{"compound": "In2GaScN4", "space_group": "Pm", "system": "on the lattice of In2GaAlN4", "method": "LDA", "hole effective mass (harmonic mean over directions) [m0]": 0.431}
{"compound": "CsKFe4As4", "space_group": "Cmmm", "system": "-2.25% uniaxial strain along [100]", "method": "rSCAN", "N(E) within ~0.2 eV of EF [states/eV per atom]": 0.593, "spin polarization around the Fermi energy [%]": 23.13, "maximum atom-resolved spin moment [μ_B]": 1.652}
{"compound": "Pb2ZrTiO6", "space_group": "Pmm2", "system": "+3% shear strain between [001] and [100]", "method": "PBE", "mean NN distance [Å]": 2.026, "shortest center-to-vertex distance in the Zr coordination polyhedron [Å]": 1.962, "longest Zr–neighbour distance in the first coordination sphere [Å]": 2.126}
{"compound": "ZrS", "space_group": "P4/nmm", "method": "PBE", "product of resistivity and electron mean free path in the ab plane [10⁻¹⁶ Ω m²]": 6.888, "c-axis resistivity scaling figure of merit (ρ0λ) [10⁻¹⁶ Ω m²]": 23.85}
{"compound": "21R-silicon carbide", "method": "rSCAN", "theoretical lowest direct band-gap energy E_dir [eV]": 3.406, "lab value": "SiC (3C, F-43m): smallest direct gap 6.0 eV (298 K)"}
{"compound": "ordered In0.2Al0.8Sb", "space_group": "R3m", "method": "MACE-MPA-0 (machine-learned potential)", "bulk elastic modulus [GPa]": 49}
{"compound": "silica", "space_group": "Ima2", "method": "r2SCAN", "electron effective mass m* [m0]": 0.59, "lab value": "SiO2 (amorphous): electron mass 0.5 m_e (film, tunnelling effective mass, thermally grown thin oxide, Fowler-Nordheim tunnelling)"}
{"compound": "MoRu2Ni", "space_group": "P-6m2", "method": "PBEsol", "N(E) within ~0.2 eV of EF [states/eV per atom]": 1.335, "⟨vF⟩ [10⁵ m/s]": 2.989}
{"compound": "rocksalt strontium sulfide", "space_group": "Fm-3m", "system": "+3% uniaxial strain along [001]", "method": "PBEsol+D3(BJ)", "remark": "without LO-TO splitting", "highest optical phonon frequency at Γ [1/cm]": 207, "lab value": "unstrained SrS (Fm-3m): zone-centre TO phonon 185 cm⁻¹"}
{"compound": "antiperovskite Ni2Fe2N", "space_group": "P4/mmm", "system": "-1.2% biaxial strain in the (001) plane", "method": "PBE", "atomic volume [Å^3/atom]": 11}
{"compound": "TaBiSe4", "space_group": "P-6m2", "system": "-1.5% biaxial strain in the (0001) plane", "method": "PBE+D3(BJ)", "relative change in the (0001) interplanar spacing [%]": 0.877}
{"compound": "Zn3CdMg2O6", "space_group": "P3m1", "method": "MACE-MPA-0 (machine-learned potential)", "bulk elastic modulus [GPa]": 114}
{"compound": "3R-MoSSe", "method": "GFN1-xTB (tight binding)", "remark": "doubtful: it relaxed to a cell whose proportions differ from the given one's by over 8%", "bulk elastic modulus [GPa]": 50}
{"compound": "SrBaOSe", "space_group": "P4/mmm", "system": "at 6 GPa", "method": "LDA", "theoretical lowest direct band-gap energy E_dir [eV]": 1.573}
{"compound": "W2TaN3", "space_group": "P-62c", "system": "+2.4% biaxial strain in the (0001) plane", "method": "PBE", "atomic volume [Å^3/atom]": 11}
{"compound": "ordered Zn0.5Hg0.5Te", "space_group": "R3m", "system": "-2% biaxial strain in the (0001) plane", "method": "PBE", "atomic volume [Å^3/atom]": 32}
{"compound": "rhodium", "space_group": "Fm-3m", "system": "at 6 GPa", "method": "PBEsol", "N(E) within ~0.2 eV of EF [states/eV per atom]": 1.220, "⟨vF⟩ [10⁵ m/s]": 6.411, "melting temperature Tm [K]": 2423, "lab value": "Rh (fcc, Fm-3m) at ambient pressure: melting point 2239 K"}
{"compound": "scandium oxide", "space_group": "R-3c", "method": "PBE", "atomic volume [Å^3/atom]": 12, "lab value": "Sc2O3 (Ia-3): volume 11.89 Å³/atom (296 K, diffraction)"}
{"compound": "BeLiAs", "space_group": "P6_3/mmc", "method": "PET-MAD-S 1.6 (machine-learned potential)", "remark": "without LO-TO splitting", "highest optical phonon frequency at Γ [1/cm]": 617}
{"compound": "FeCo2NiB4", "space_group": "Pm", "method": "r2SCAN", "remark": "doubtful", "N(E) within ~0.2 eV of EF [states/eV per atom]": 0.200}
{"compound": "Al2TaTi", "space_group": "Amm2", "method": "PET-MAD-S 1.6 (machine-learned potential)", "atomic volume [Å^3/atom]": 16}
{"compound": "ordered W0.75Mo0.25Se2", "space_group": "Imm2", "method": "GFN1-xTB (tight binding)", "theoretical lowest direct band-gap energy E_dir [eV]": 1.397}
{"compound": "NbTaLi2O6", "space_group": "C2", "method": "r2SCAN", "remark": "doubtful", "hole effective mass (harmonic mean over directions) [m0]": 1.520}
{"compound": "NbBiLi2O6", "space_group": "R-3", "method": "PBE+U", "theoretical band-gap energy [eV]": 1.5}
{"compound": "alpha-copper indium diselenide", "method": "PBE", "unit cell dimension a [Å]": 5.869, "unit cell dimension c [Å]": 11.81, "density ρ [g/cc]": 5.492, "mean NN distance [Å]": 2.498, "shortest center-to-vertex distance in the Se coordination polyhedron [Å]": 2.444, "longest Se–neighbour distance in the first coordination sphere [Å]": 2.658, "lab value": "a = 5.8, c = 11.5 Å (chalcopyrite), density 5.77 g/cm³ (chalcopyrite)"}
{"compound": "ReMoS4", "space_group": "P-6m2", "system": "at 4 GPa", "method": "LDA", "N(E) within ~0.2 eV of EF [states/eV per atom]": 0.475}
{"compound": "delafossite AlAuO2", "space_group": "R-3m", "system": "at 3 GPa", "method": "PBE+D3", "atomic volume [Å^3/atom]": 11}
{"compound": "HfZrGe2O8", "space_group": "C222", "method": "MACE-MPA-0 (machine-learned potential)", "arithmetic mean of the Voigt and Reuss shear moduli [GPa]": 58.41, "VRH Young's modulus [GPa]": 156.9, "ν (Hill average)": 0.343, "vL (polycrystal) [km s⁻¹]": 6.456, "polycrystalline transverse sound velocity [km s⁻¹]": 3.153, "θD from the mean sound velocity [K]": 450.9}
{"compound": "Sr2Co2O5", "space_group": "P4/mmm", "system": "no spin", "method": "r2SCAN", "theoretical band-gap energy [eV]": 0.0}
{"compound": "NbLa3O7", "space_group": "Cmcm", "system": "-3.6% biaxial strain in the (001) plane", "method": "PBEsol", "theoretical band-gap energy [eV]": 2.6, "lab value": "unstrained NbLa3O7 (phase not stated): band gap 3.9 eV (powder)"}
{"compound": "SnGe3Si2N8", "space_group": "Pm", "system": "-0.5% biaxial strain in the (010) plane", "method": "MACE-MPA-0+D3(BJ) (machine-learned potential)", "strain energy per atom [meV atom⁻¹]": 0.652, "half-trace of the in-plane stress tensor (compression negative) [GPa]": -1.734}
{"compound": "CrTeO6", "space_group": "P4mm", "system": "at 10 GPa", "method": "PBEsol", "unit cell dimension a [Å]": 5.081, "unit cell dimension c [Å]": 3.767, "density ρ [g/cc]": 4.705, "mean NN distance [Å]": 1.741, "shortest center-to-vertex distance in the Cr coordination polyhedron [Å]": 1.562, "longest Cr–neighbour distance in the first coordination sphere [Å]": 1.562}